{"compound": "Zr6CB5", "space_group": "P4/mmm", "method": "GGA-PBEsol", "C33 [GPa]": 399.8, "C44 [GPa]": 62.18, "Voigt-Reuss-Hill Poisson ratio ν_VRH": 0.275, "isotropic aggregate VP [km s⁻¹]": 7.088, "shear sound speed (polycrystalline) [km s⁻¹]": 3.949, "elastic Debye temperature θD [K]": 542.4}
{"compound": "CaHfTiPt2", "space_group": "I-4m2", "method": "GGA-PBEsol", "C33 [GPa]": 166.5, "C44 [GPa]": 34.45, "directionally averaged bare plasma frequency [eV]": 3.013, "in-plane Drude plasma frequency [eV]": 2.921, "Drude ħω_p (c-axis component) [eV]": 3.187, "(ρλ)_avg over directions [10⁻¹⁶ Ω m²]": 21.13}
{"compound": "CaAg2Zn2", "space_group": "I4/mmm", "method": "GGA-PBEsol", "C33 [GPa]": 103.5, "C44 [GPa]": 26.98, "Voigt-Reuss-Hill Poisson ratio ν_VRH": 0.374, "isotropic aggregate VP [km s⁻¹]": 3.741, "shear sound speed (polycrystalline) [km s⁻¹]": 1.680, "elastic Debye temperature θD [K]": 209.8}
{"compound": "Ag3Sc2Au2Zn", "space_group": "P-4m2", "method": "GGA-PBEsol", "C33 [GPa]": 147.1, "C44 [GPa]": 66.18, "Voigt-Reuss-Hill Poisson ratio ν_VRH": 0.352, "isotropic aggregate VP [km s⁻¹]": 4.005, "shear sound speed (polycrystalline) [km s⁻¹]": 1.916, "elastic Debye temperature θD [K]": 248.4}
{"compound": "Y4PdZn", "space_group": "P4/mmm", "method": "GGA-PBEsol", "C33 [GPa]": 76.18, "C44 [GPa]": 34.08, "Voigt-Reuss-Hill Poisson ratio ν_VRH": 0.282, "isotropic aggregate VP [km s⁻¹]": 4.068, "shear sound speed (polycrystalline) [km s⁻¹]": 2.243, "elastic Debye temperature θD [K]": 254.8}
{"compound": "CaPtN", "space_group": "P42/mmc", "method": "HSE06 hybrid DFT", "C33 [GPa]": 118.7, "C44 [GPa]": 31.51, "Voigt-Reuss-Hill Poisson ratio ν_VRH": 0.315, "isotropic aggregate VP [km s⁻¹]": 4.669, "shear sound speed (polycrystalline) [km s⁻¹]": 2.429, "elastic Debye temperature θD [K]": 315.3}
{"compound": "Rb3LuBr6", "space_group": "R-3", "method": "GGA-PBEsol", "C33 [GPa]": 13.96, "C44 [GPa]": 4.24, "Voigt-Reuss-Hill Poisson ratio ν_VRH": 0.350, "isotropic aggregate VP [km s⁻¹]": 2.142, "shear sound speed (polycrystalline) [km s⁻¹]": 1.030, "elastic Debye temperature θD [K]": 101.5}
{"compound": "La2Ni2GeP", "space_group": "P-6m2", "method": "GGA-PBEsol", "C33 [GPa]": 144.2, "C44 [GPa]": 47.50, "directionally averaged bare plasma frequency [eV]": 2.859, "in-plane Drude plasma frequency [eV]": 3.417, "Drude ħω_p (c-axis component) [eV]": 1.084, "(ρλ)_avg over directions [10⁻¹⁶ Ω m²]": 23.81}
{"compound": "CaPt3P", "space_group": "P4mm", "method": "GGA-PBEsol", "C33 [GPa]": 288.5, "C44 [GPa]": 61.83, "directionally averaged bare plasma frequency [eV]": 4.883, "in-plane Drude plasma frequency [eV]": 4.178, "Drude ħω_p (c-axis component) [eV]": 6.050, "(ρλ)_avg over directions [10⁻¹⁶ Ω m²]": 12.61}
{"compound": "Ni3ZnAl2", "space_group": "P4/mmm", "method": "GGA-PBEsol", "C33 [GPa]": 201.3, "C44 [GPa]": 125.2, "directionally averaged bare plasma frequency [eV]": 6.514, "in-plane Drude plasma frequency [eV]": 6.560, "Drude ħω_p (c-axis component) [eV]": 6.421, "(ρλ)_avg over directions [10⁻¹⁶ Ω m²]": 7.524}
{"compound": "HfNb2S6", "space_group": "P-31m", "method": "rVV10", "C33 [GPa]": 52.73, "C44 [GPa]": 13.83, "Voigt-Reuss-Hill Poisson ratio ν_VRH": 0.236}
{"compound": "ordered Ta0.8Nb0.2", "space_group": "R-3m", "method": "HSE06 hybrid DFT", "C33 [GPa]": 281.7, "C44 [GPa]": 61.25, "Voigt-Reuss-Hill Poisson ratio ν_VRH": 0.360, "isotropic aggregate VP [km s⁻¹]": 4.329, "shear sound speed (polycrystalline) [km s⁻¹]": 2.022, "elastic Debye temperature θD [K]": 258.5}
{"compound": "BaGe2Sn3", "space_group": "P6/mmm", "method": "GGA-PBEsol", "C33 [GPa]": 91.37, "C44 [GPa]": 7.45, "directionally averaged bare plasma frequency [eV]": 5.421, "in-plane Drude plasma frequency [eV]": 4.699, "Drude ħω_p (c-axis component) [eV]": 6.634, "(ρλ)_avg over directions [10⁻¹⁶ Ω m²]": 14.62}
{"compound": "CsRbHCl", "space_group": "R3m", "method": "LC-ωPBE", "C33 [GPa]": 19.35, "C44 [GPa]": 9.04, "Voigt-Reuss-Hill Poisson ratio ν_VRH": 0.259, "isotropic aggregate VP [km s⁻¹]": 2.595, "shear sound speed (polycrystalline) [km s⁻¹]": 1.481, "elastic Debye temperature θD [K]": 149.6}
{"compound": "Mg2In", "space_group": "I4/mmm", "method": "GGA-PBEsol", "C33 [GPa]": 66.72, "C44 [GPa]": 16.73, "directionally averaged bare plasma frequency [eV]": 8.768, "in-plane Drude plasma frequency [eV]": 9.022, "Drude ħω_p (c-axis component) [eV]": 8.234, "(ρλ)_avg over directions [10⁻¹⁶ Ω m²]": 8.500}
{"compound": "YPdHgGe2", "space_group": "I-4m2", "method": "GGA-PBEsol", "C33 [GPa]": 148.4, "C44 [GPa]": 37.34, "Voigt-Reuss-Hill Poisson ratio ν_VRH": 0.355, "isotropic aggregate VP [km s⁻¹]": 3.943, "shear sound speed (polycrystalline) [km s⁻¹]": 1.868, "elastic Debye temperature θD [K]": 233.4}
{"compound": "hexagonal molybdenum monophosphide", "experimental value": "Debye temperature 573 K (hexagonal WC-type, single crystal, calorimetric, specific heat)", "method": "r2SCAN meta-GGA", "C33 [GPa]": 514.0, "C44 [GPa]": 174.2, "Voigt-Reuss-Hill Poisson ratio ν_VRH": 0.239, "isotropic aggregate VP [km s⁻¹]": 7.616, "shear sound speed (polycrystalline) [km s⁻¹]": 4.462, "elastic Debye temperature θD [K]": 605.0}
{"compound": "TaNbCu3Ti3", "space_group": "P4mm", "method": "GGA-PBEsol", "C33 [GPa]": 205.9, "C44 [GPa]": 60.38, "Voigt-Reuss-Hill Poisson ratio ν_VRH": 0.378}
{"compound": "SbB3P2As2", "space_group": "P3m1", "method": "GGA-PBEsol", "C33 [GPa]": 175.8, "C44 [GPa]": 11.02, "Voigt-Reuss-Hill Poisson ratio ν_VRH": 0.291}
{"compound": "ScSbSe", "space_group": "P4/nmm", "method": "SOGGA", "C33 [GPa]": 117.0, "C44 [GPa]": 27.24, "Voigt-Reuss-Hill Poisson ratio ν_VRH": 0.236, "isotropic aggregate VP [km s⁻¹]": 4.475, "shear sound speed (polycrystalline) [km s⁻¹]": 2.632, "elastic Debye temperature θD [K]": 306.2}
{"compound": "NbSiSb", "space_group": "P4/nmm", "method": "GGA-PBEsol", "C33 [GPa]": 275.8, "C44 [GPa]": 114.6, "directionally averaged bare plasma frequency [eV]": 2.407, "in-plane Drude plasma frequency [eV]": 2.394, "Drude ħω_p (c-axis component) [eV]": 2.432, "(ρλ)_avg over directions [10⁻¹⁶ Ω m²]": 43.80}
{"compound": "ordered Zr0.5Ti0.5C", "space_group": "P-3m1", "method": "GGA-PBEsol", "C33 [GPa]": 416.1, "C44 [GPa]": 206.6, "Voigt-Reuss-Hill Poisson ratio ν_VRH": 0.222, "isotropic aggregate VP [km s⁻¹]": 8.861, "shear sound speed (polycrystalline) [km s⁻¹]": 5.297, "elastic Debye temperature θD [K]": 778.9}
{"compound": "Ir4Cu", "space_group": "I4/m", "method": "GGA-PBEsol", "C33 [GPa]": 524.7, "C44 [GPa]": 212.2, "Voigt-Reuss-Hill Poisson ratio ν_VRH": 0.278, "isotropic aggregate VP [km s⁻¹]": 5.311, "shear sound speed (polycrystalline) [km s⁻¹]": 2.945, "elastic Debye temperature θD [K]": 409.2}
{"compound": "Ca2PtAuP2", "space_group": "P-6m2", "method": "optPBE-vdW", "C33 [GPa]": 96.74, "C44 [GPa]": 27.96, "Voigt-Reuss-Hill Poisson ratio ν_VRH": 0.313, "isotropic aggregate VP [km s⁻¹]": 4.193, "shear sound speed (polycrystalline) [km s⁻¹]": 2.188, "elastic Debye temperature θD [K]": 264.5}
{"compound": "Ta3Mo2", "space_group": "I4/mmm", "method": "GGA-PBEsol", "C33 [GPa]": 365.4, "C44 [GPa]": 56.18, "Voigt-Reuss-Hill Poisson ratio ν_VRH": 0.362, "isotropic aggregate VP [km s⁻¹]": 4.750, "shear sound speed (polycrystalline) [km s⁻¹]": 2.210, "elastic Debye temperature θD [K]": 290.8}
{"compound": "KGeO6I", "space_group": "P312", "method": "HSE06 hybrid DFT", "C33 [GPa]": 53.98, "C44 [GPa]": 15.25, "Voigt-Reuss-Hill Poisson ratio ν_VRH": 0.279, "isotropic aggregate VP [km s⁻¹]": 5.055, "shear sound speed (polycrystalline) [km s⁻¹]": 2.798, "elastic Debye temperature θD [K]": 378.1}
{"compound": "Ba2Mg3Al", "space_group": "R-3m", "method": "HSE06 hybrid DFT", "C33 [GPa]": 47.32, "C44 [GPa]": 16.93, "Voigt-Reuss-Hill Poisson ratio ν_VRH": 0.241, "isotropic aggregate VP [km s⁻¹]": 3.824, "shear sound speed (polycrystalline) [km s⁻¹]": 2.234, "elastic Debye temperature θD [K]": 232.9}
{"compound": "NaAsS2", "space_group": "R-3m", "method": "GGA-PBEsol", "C33 [GPa]": 82.28, "C44 [GPa]": 30.97, "Voigt-Reuss-Hill Poisson ratio ν_VRH": 0.238, "isotropic aggregate VP [km s⁻¹]": 5.412, "shear sound speed (polycrystalline) [km s⁻¹]": 3.175, "elastic Debye temperature θD [K]": 387.8}
{"compound": "La2Sc2Sn2N", "space_group": "I4/mmm", "method": "HSE06 hybrid DFT", "C33 [GPa]": 149.5, "C44 [GPa]": 35.86, "Voigt-Reuss-Hill Poisson ratio ν_VRH": 0.232, "isotropic aggregate VP [km s⁻¹]": 4.925, "shear sound speed (polycrystalline) [km s⁻¹]": 2.910, "elastic Debye temperature θD [K]": 330.9}
{"compound": "Sr2PdAl2Ga", "space_group": "P-6m2", "method": "GGA-PBEsol", "C33 [GPa]": 50.55, "C44 [GPa]": 25.73, "highest zone-center phonon frequency of the computed cell [1/cm]": 313.3, "energy of mixing ΔE_mix (reference states: Sr2PdGa3 and Sr2PdAl3, both in space group P-6m2) [meV atom⁻¹]": -27.45, "Voigt-Reuss-Hill Poisson ratio ν_VRH": 0.268, "isotropic aggregate VP [km s⁻¹]": 4.353}
{"compound": "Sr2NiCu", "space_group": "R3m", "method": "GGA-PBEsol", "C33 [GPa]": 33.83, "C44 [GPa]": 5.46, "directionally averaged bare plasma frequency [eV]": 3.851, "in-plane Drude plasma frequency [eV]": 3.891, "(ρλ)_avg over directions [10⁻¹⁶ Ω m²]": 15.72, "in-plane ρλ product [10⁻¹⁶ Ω m²]": 14.57}
{"compound": "TiMoSi2C4", "space_group": "P3m1", "method": "HSE06 hybrid DFT", "C33 [GPa]": 376.4, "C44 [GPa]": 66.68, "Voigt-Reuss-Hill Poisson ratio ν_VRH": 0.309, "isotropic aggregate VP [km s⁻¹]": 8.717, "shear sound speed (polycrystalline) [km s⁻¹]": 4.578, "elastic Debye temperature θD [K]": 674.0}